Calculated properties

We ran r²SCAN on Pd₂Au₅Zn intermetallic [Pbam, orthorhombic] and found that its a is 5.748 Å, its lattice constant b is 11.47 Å and its c-axis lattice parameter is 3.973 Å. When Te replacing S in β-CuCNS [R3m, rhombohedral] (substituted fraction x = 1/8) is calculated with HSE06, the a is 3.957 Å, the c-axis lattice parameter is 16.53 Å, the average distance from the dopant atom to the nearest neighboring atom is 2.023 Å and the volumetric strain based on volume per atom is 4.271 %. We ran PBEsol on Fe replacing Co (site 2 of 2) in Co₂Pt₄AuCu intermetallic [P4mm, tetragonal] (25% Fe-doped) and found that its a is 2.720 Å, its c-axis lattice parameter is 14.99 Å, its average bond length at the dopant site (12 nearest neighbors) is 2.654 Å and its volumetric strain based on volume per atom is 0.378 %. When O replacing N in potassium cyanide [Pmmn, orthorhombic] (substituted fraction x = 1/8) is calculated with HSE06, the a is 4.217 Å, the lattice constant b is 6.160 Å, the c-axis lattice parameter is 5.307 Å, the average distance from the dopant atom to the nearest neighboring atom is 1.207 Å and the volumetric strain based on volume per atom is -0.685 %. We ran r²SCAN on Pb₇S₆Te [R3̄m, rhombohedral] and found that its a is 4.281 Å and its c-axis lattice parameter is 73.32 Å. When Ba2LaFeO6 [Fm-3m] is calculated with r²SCAN, the a is 8.392 Å. When Rh₃Pt₁₂Cu intermetallic [P4/mmm, tetragonal] is calculated with PBEsol, the a is 3.877 Å and the c-axis lattice parameter is 15.47 Å. When SnPtO4 [I41md] is calculated with HSE06, the a is 6.547 Å and the c-axis lattice parameter is 6.356 Å. When Sb replacing Hg (site 2 of 2) in ordered Cd₀.₂₅Hg₀.₇₅Se [Pmn2₁, orthorhombic] (16.7% Sb-doped) is calculated with r²SCAN, the a is 8.728 Å, the lattice constant b is 7.626 Å, the c-axis lattice parameter is 7.164 Å, the average bond length at the dopant site (4 nearest neighbors) is 2.815 Å and the volumetric strain based on volume per atom is 1.149 %. We ran r²SCAN on Sc₃Zn₂In intermetallic [P4/mmm, tetragonal] and found that its a is 3.334 Å and its c-axis lattice parameter is 10.65 Å. When vanadium replacing Ti (8-fold site) in pentatitanium trisilicide [P6₃/mcm, hexagonal] (substituted fraction x = 1/30) is calculated with r²SCAN, the a is 7.435 Å, the c-axis lattice parameter is 5.093 Å, the average bond length at the dopant site (8 nearest neighbors) is 2.563 Å and the volumetric strain based on volume per atom is -0.621 %. When Re substituting for Ta (site 2 of 2) in Ta3N5 [Cmcm] (1 in 18) is calculated with r²SCAN, the a is 3.860 Å, the lattice constant b is 10.26 Å, the c-axis lattice parameter is 10.30 Å, the average bond length at the dopant site (6 nearest neighbors) is 2.072 Å and the volumetric strain based on volume per atom is -0.265 %. When Co replacing Al (site 2 of 2) in ordered Sc₀.₃₇₅In₀.₃₇₅Al₀.₂₅N [P3m1, trigonal] (substituted fraction x = 1/4) is calculated with r²SCAN, the a is 6.875 Å, the c-axis lattice parameter is 5.370 Å, the average bond length at the dopant site (4 nearest neighbors) is 1.956 Å and the volumetric strain based on volume per atom is 0.364 %. We ran r²SCAN on Sr3CaFe4O12 [Amm2] and found that its a is 7.602 Å, its lattice constant b is 7.618 Å and its c-axis lattice parameter is 7.635 Å. We ran r²SCAN on In₃N₂P [Cc, monoclinic] and found that its a is 11.20 Å, its lattice constant b is 6.516 Å and its c-axis lattice parameter is 7.059 Å. We ran r²SCAN on Nb replacing Hf in strontium hafnium oxide [R3̄c, rhombohedral] (substituted fraction x = 1/6) and found that its a is 5.805 Å, its c-axis lattice parameter is 13.99 Å, its average bond length at the dopant site (6 nearest neighbors) is 2.049 Å and its volumetric strain based on volume per atom is -0.667 %. We ran HSE06+D3 on calcium bismuth sulfide (CaBi₂S₄) [R3̄m, rhombohedral] and found that its a is 4.014 Å, its c-axis lattice parameter is 38.35 Å, its density ρ is 5.459 g cm⁻³, its mean NN distance is 2.759 Å and its mean interlayer distance is 12.78 Å. When P replacing As in Nb₂BAs [P6₃/mmc, hexagonal] (substituted fraction x = 1/8) is calculated with r²SCAN, the a is 3.382 Å, the c-axis lattice parameter is 11.96 Å, the average bond length at the dopant site (6 nearest neighbors) is 2.607 Å and the volumetric strain based on volume per atom is -0.600 %. When Rh substituting for Si (site 2 of 2) in 4H-SiC [P63mc] (1 in 16) is calculated with r²SCAN, the a is 3.095 Å, the c-axis lattice parameter is 10.12 Å, the average bond length at the dopant site (4 nearest neighbors) is 2.005 Å and the volumetric strain based on volume per atom is 1.603 %. We ran r²SCAN on Ni replacing Ru in Ta₂RuCo₅ intermetallic [Cmmm, orthorhombic] (substituted fraction x = 1/4) and found that its a is 7.285 Å, its lattice constant b is 7.284 Å, its c-axis lattice parameter is 3.642 Å, its average bond length at the dopant site (12 nearest neighbors) is 2.563 Å and its volumetric strain based on volume per atom is -0.946 %. We ran r²SCAN on Sb replacing Nb in zirconium titanium niobium nitride (Zr₃Ti₂NbN₆) [P3m1, trigonal] (substituted fraction x = 1/4) and found that its a is 3.162 Å, its c-axis lattice parameter is 15.44 Å and its volumetric strain based on volume per atom is 1.475 %. We ran PBEsol on AgCNS [C2/c] and found that its a is 9.179 Å, its lattice constant b is 7.819 Å and its c-axis lattice parameter is 7.799 Å. In experiments on it, a = 8.792, b = 7.998, c = 8.207 Å (293 K, X-ray diffraction, on the paper's own axes). When zirconium tin oxide (ZrSnO₄) [I4̄m2, tetragonal] is calculated with HSE06, the a is 3.958 Å, the c-axis lattice parameter is 10.70 Å, the density ρ is 5.429 g cm⁻³, the mean NN distance is 2.053 Å and the minimum nearest-neighbour distance is 2.044 Å. We ran r²SCAN on P substituting for Se in Cu2CdSnS2Se2 [Fmm2] (1 in 8) and found that its a is 7.995 Å, its lattice constant b is 8.067 Å, its c-axis lattice parameter is 11.22 Å, its average bond length at the dopant site (4 nearest neighbors) is 2.358 Å and its volumetric strain based on volume per atom is -0.855 %.